Computed values

In2SeS (P3m1) by PET-OMat-S+D3(BJ) (machine-learned potential) → volume 27.7 Å3/atom
C40 TaSi2 (P6422) by PBEsol → volume 14.4 Å3/atom; vs measured: volume = 14.47 Å³/atom (diffraction)
triclinic GeSiO₄ (P1), C2 order with 25% unlike pairs by PBE → volume 16.3 Å3/atom
hexagonal HfN (hafnium nitride) (P6₃/mmc), +2.4% uniaxial strain along [0001] by PBEsol → volume 11.6 Å3/atom; vs measured: unstrained HfN (Fm-3m): volume = 11.53 Å³/atom (diffraction)
monoclinic SiGe (P2₁/m) by Tersoff (force field) → volume 21.3 Å3/atom
hexagonal IrRh₂Co₉ (P6̄2m) by PBE → volume 12.0 Å3/atom
orthorhombic Ni₆Li₆Zn₂SnGe (Fmm2) by LDA → volume 11.6 Å3/atom
monoclinic HfSnS₄ (P2/m), +3% biaxial strain in the (100) plane by SevenNet-l3i5+D3(BJ) (machine-learned potential) → volume 22.8 Å3/atom
rock-salt mercury telluride by PBE+D3 → volume 27.8 Å3/atom; vs measured: HgTe (F-43m): volume = 33.50 Å³/atom (diffraction)
trigonal Tl₂As₂SnS₆ (P3̄) by PET-MAD-S 1.6 (machine-learned potential) → volume 26.1 Å3/atom; vs measured: volume = 25.17 Å³/atom (diffraction)
Ba2TiPbO6 (P4/mmm), at 5 GPa by PBE → volume 14.2 Å3/atom
bronze-phase titanium dioxide, +1.5% biaxial strain in the (100) plane by PBEsol → volume 12.0 Å3/atom; vs measured: unstrained TiO2 (P42/mnm): volume = 10.41 Å³/atom (diffraction)
rhombohedral CsPt₂Se₃ (R3̄m) by PET-OMAD-S+D3(BJ) (machine-learned potential) → volume 25.8 Å3/atom
CaTi2O4 (Cmcm), -1.6% uniaxial strain along [010] by PET-OMat-S (machine-learned potential) → volume 10.9 Å3/atom; vs measured: unstrained CaTi2O4 (Cmcm): volume = 10.87 Å³/atom (diffraction)
monoclinic MgCoO₂ (Cm) by SevenNet-l3i5 (machine-learned potential) → volume 12.2 Å3/atom
orthorhombic PtNiSi₂ (Pmn2₁) by LDA → volume 13.3 Å3/atom
PtSb4 (Ccce) by LDA → volume 24.2 Å3/atom
B2 TiRu (Pm3̄m), +2% uniaxial strain along [001] by SevenNet-l3i5 (machine-learned potential) → volume 14.8 Å3/atom; vs measured: unstrained TiRu (Pm-3m): volume = 14.42 Å³/atom (diffraction)
orthorhombic In₂TeS (Fmmm), +1% biaxial strain in the (001) plane by r2SCAN → volume 30.6 Å3/atom
hexagonal CsTaSe₃ (P6₃mc) by r2SCAN → volume 31.6 Å3/atom
rhombohedral bismuth ferrite, at 6 GPa by PET-OMat-S (machine-learned potential) → volume 12.3 Å3/atom; vs measured: BiFeO3 (R3c) at ambient pressure: volume = 12.40 Å³/atom (10 K, diffraction)
Ba3Al2Sn2 (Immm) by r2SCAN → volume 36.0 Å3/atom; vs measured: volume = 35.41 Å³/atom (diffraction)
Ag (silver) by r2SCAN → volume 17.4 Å3/atom; vs measured: volume = 17.06 Å³/atom (diffraction)
GeGa2Sb2Te7 (P3m1) by LDA → volume 27.9 Å3/atom
B2 cobalt aluminide by LDA → volume 11.0 Å3/atom
rhombohedral GaP (gallium phosphide) (R3̄m) by GFN1-xTB (tight binding) → volume 23.6 Å3/atom; vs measured: GaP (F-43m): volume = 20.24 Å³/atom (diffraction)
Sr2ZrRuO6 (I4/m), at 3 GPa by r2SCAN → volume 12.8 Å3/atom
W4STe7 (P3m1) by rev-vdW-DF2 → volume 24.4 Å3/atom
tetragonal Sr₂SnTiO₆ (P4/mmm) by PBEsol → volume 12.6 Å3/atom
tetragonal Sr₃Zr₂PbO₉ (P4/mmm) by r2SCAN → volume 14.6 Å3/atom
TiN (titanium nitride), +2.4% biaxial strain in the (001) plane by SevenNet-l3i5 (machine-learned potential) → volume 9.9 Å3/atom; vs measured: unstrained TiN (Fm-3m): volume = 9.49 Å³/atom (diffraction)
orthorhombic CoNi₂Si₆ (Immm) by LAK → volume 12.9 Å3/atom